First-principles data

formula & space group & system & functional & remark & result & expt. \\
\hline
TaCo$_2$Al$_3$ & P4/mmm & - & DFT (PBEsol) & - & electronic DOS in a window of about ±0.2 eV centered on the Fermi energy 0.509 states/eV per atom & - \\
Co$_3$B & I-42m & - & MACE-MPA-0 (machine-learned potential) & without LO-TO splitting & highest-frequency Γ mode without LO–TO splitting 525 cm-1 & - \\
GdSn3 & P4/mmm & - & DFT (PBEsol) & - & volume 25 Å³/atom & GdSn3 (Pm-3m): volume 25.46 Å³/atom (diffraction) \\
Ga$_4$Al$_3$N$_4$As$_3$ & Imm2 & - & r2SCAN+SOC & - & electronic DOS in a window of about ±0.4 eV centered on the Fermi energy 0.070 states/eV per atom & - \\
MgSc$_4$Al$_5$ & P4/mmm & - & HSE06 hybrid DFT & - & electronic DOS in a window of about ±0.2 eV centered on the Fermi energy 0.408 states/eV per atom & - \\
CaCuO2 & Cmmm & at 16 GPa & HSE12 & doubtful & calculated band gap 0.3 eV & CaCuO2 (P4/mmm) at ambient pressure: band gap 1.5 eV \\
Li$_5$RuO$_4$ & C2/m & - & MACE-MPA-0 (machine-learned potential) & - & volume 11 Å³/atom & - \\
BaPt2As & I-42d & - & HSE06 hybrid DFT & doubtful & formation energy per atom -1.0 eV per atom & - \\
CaTa$_7$O$_9$ & P4/mmm & - & DFT (PBEsol) & - & calculated band gap 0.0 eV & - \\
Al2Ga4SbPAs4 & Cm & - & DFT (PBEsol) & - & hole effective mass m$_h$* harmonically averaged over directions 0.132 m_0; Hill shear modulus 40.40 GPa; Young's modulus (Voigt–Reuss–Hill average) 101.3 GPa; Poisson's ratio (Hill) 0.253; empirical Vickers hardness estimate 6.100 GPa & - \\
CTe$_2$ & Cmce & - & MS-B86bl & - & median photon energy of the optical transitions 2.291 eV & - \\
C$_6$H$_3$F$_3$ & C2/c & - & HSE06+D3(BJ) & - & frequency of the lowest Γ-point optical mode (negative values denote imaginary frequencies) 22.98 cm-1 & - \\
CoTe & I-4m2 & - & HSE06 hybrid DFT & - & calculated band gap 0.0 eV & - \\
NaBaVF$_6$ & P312 & -0.5% biaxial strain in the (0001) plane & sX-LDA & - & largest local magnetic moment (spin contribution) 1.924 μB & - \\
XeF2 & I4/mmm & at 8 GPa & r2SCAN+D3(BJ) & - & volume 16 Å³/atom & - \\
Rh4CuAl5 & P4/mmm & +1.2% biaxial strain in the (001) plane & HSEsol & - & calculated band gap 0.0 eV & - \\